Calculated properties

CaCd2P2 (calcium cadmium phosphide) (space group P-3m1) | DFT-HSE06 | computed energy gap: 1.6 eV; vs measured: band gap = 1.58 eV (powder, photoluminescence)